Within PBEsol, SrMg2N2 (P-3m1) (-0.8% uniaxial strain along [11-20]) is found to have a volume of 14.2 Å³ per atom.
zinc-blende InP (F-43m) (-0.75% biaxial strain in the (111) plane) was studied in Vashishta (force field), where its volume equals 25.0 Å³ per atom. In the lab, unstrained InP (F-43m) shows a volume of 25.41 Å³/atom (diffraction).
Within PBE, wurtzite SiC (+4.5% biaxial strain in the (10-10) plane) is found to have a volume of 11.3 Å³ per atom. In the lab, unstrained SiC (P63mc) shows a volume of 10.34 Å³/atom (diffraction).
Within PBE, B2 RuAl (-3% biaxial strain in the (001) plane) is found to have a volume of 13.1 Å³ per atom. Experimentally, unstrained RuAl (Pm-3m) has a volume of 13.39 Å³/atom (diffraction).
Within r2SCAN+SOC, Cu3Au-type Pt₃Sn is found to have a volume of 16.3 Å³ per atom. As measured, it has a volume of 16.00 Å³/atom (diffraction).
Within r2SCAN, Ta (Im-3m, #229) is found to have a volume of 18.0 Å³ per atom. Measurements on it find a volume of 18.01 Å³/atom (diffraction).
Within PBE, hcp Mg (P63/mmc) (+0.5% biaxial strain in the (0001) plane) is found to have a volume of 23.0 Å³ per atom. In experiments on unstrained Mg (P63/mmc), the volume is 23.79 Å³/atom (diffraction).
Within r2SCAN, gamma-TiCu (+3% biaxial strain in the (001) plane) is found to have a volume of 14.5 Å³ per atom. In experiments on unstrained TiCu (P4/nmm), the volume is 14.22 Å³/atom (diffraction).